DFT results

* Co2PtAl3 (P3m1): TPSS magnetization M 0.57 μB per atom
* PdNiF6 (R-3), AFM ↑↑↓↓: PBEsol magnetization M 0.00 μB per atom; vs observed: PdNiF6 (LiSbF6 type, R-3): saturation moment per atom 0.177 μB (4.2 K, magnetization vs 1/H)
* Mn3Al5 (P4/mmm): LDA magnetization M 0.43 μB per atom
* FePd4Pt4 (C2/m), on the lattice of FePd4Ni4: r2SCAN magnetization M 0.56 μB per atom
* Ca3HfMn2O9 (P-3m1): TASK magnetization M 0.00 μB per atom
* FePd5Sb (P4/mmm), under uniaxial strain of -2.25% in the [110] direction, other dimensions fixed: HSE06 magnetization M 0.00 μB per atom
* MnCo7 (Fm-3m), -0.5% isotropic strain within the (110) plane: PBEsol (remark: doubtful) magnetization M 1.59 μB per atom
* IrRh2Fe3Pt2 (Fmmm), on the lattice of IrRh2Fe3Co2: LDA magnetization M 1.02 μB per atom
* NpAl3 (Pm-3m): r2SCAN magnetization M 0.00 μB per atom
* TaNbVWTe8 (Cm), +1.5% biaxial strain in the (100) plane: rVV10 (remark: doubtful) magnetization M 0.14 μB per atom
* MoMnIrGe (F-43m): r2SCAN (remark: doubtful) magnetization M 0.52 μB per atom
* Hf3VCo4 (P4/mmm), +1% biaxial strain in the (001) plane: HISS magnetization M 0.63 μB per atom
* UCu2Si2 (P4/nmm): PBEsol+SOC magnetization M 0.36 μB per atom; vs observed: UCu2Si2 (I4/mmm): net moment 0.35 μB/atom (at 2 K, by magnetisation measurements, on a single crystal)
* Co2FeSi (Fm-3m): LDA magnetization M 1.24 μB per atom; vs observed: saturation moment per atom 1.5 μB (Heusler L2_1, low temperature magnetometry)
* MgNi6Ga (P4/mmm): r²SCAN+SOC magnetization M 0.28 μB per atom
* Co2IrMoO8 (C2/m): PBE+U magnetization M 0.17 μB per atom